compound	space group	case	functional	result	measured
HfZr2Se6	I4/mmm	-	MACE-MPA-0 (machine-learned potential)	lowest ω_opt(Γ) (< 0 if imaginary) 31.02 cm^-1	-
AlN	F-43m	-	GW (G0W0@PBE)	calculated energy gap 4.64 eV	band gap 5.4 eV (zincblende, 0 K)
TaVSe₅	I4mm, No. 107	at a pressure of 4 GPa	DFT (PBEsol)	DOS near E_F (about ±0.2 eV) 0.615 states/eV per atom	-
LaLuAl₂O₆	P-3m1, No. 164	at a pressure of 12 GPa	PET-OMat-S+D3(BJ) (machine-learned potential)	V/N 11.5 Å3/atom	-
Cs₂PbCdBr₆	P4/mmm, No. 123	-	DFT (r2SCAN)	electron effective mass m* 0.32 m₀	-
In₆AlAs₇	Cm, No. 8	+1.6% [100] uniaxial strain	HSE03	calculated minimum direct band gap 0.446 eV	-
silica	P6₃22, No. 182	+0.75% (11-20) biaxial strain	DFT (PBE)	calculated minimum direct band gap 5.460 eV	unstrained SiO2 (P42/mnm): optical gap 8.75 eV (single crystal, 290 K, optical absorption threshold)
MoRh	P-6m2, No. 187	-	DFT (PBEsol)	volumetric mass density 11.51 g/cc; avg. NN distance r_NN 2.713 Å; lattice constant a 2.742 Å; length of lattice vector c 4.407 Å; mean Rh-site bond distance (CN = 12) 2.727 Å	-
Cd₂SSe	P3m1, No. 156	-	DFT (r2SCAN)	formation enthalpy -0.77 eV atom⁻¹	-
Ti	Im-3m	-	revPBE	DOS near E_F (about ±0.2 eV) 2.388 states/eV per atom; mean carrier speed at the Fermi energy 2.840 10⁵ m/s; E − E_fcc 57.91 meV per atom	-
AgCuSn	I4mm, No. 107	at a pressure of 8 GPa	DFT (PBEsol)	DOS near E_F (about ±0.2 eV) 0.253 states/eV per atom; mean carrier speed at the Fermi energy 10.83 10⁵ m/s	-
TaNb2N3	Immm	-	DFT (PBEsol)	DOS near E_F (about ±0.2 eV) 0.463 states/eV per atom	-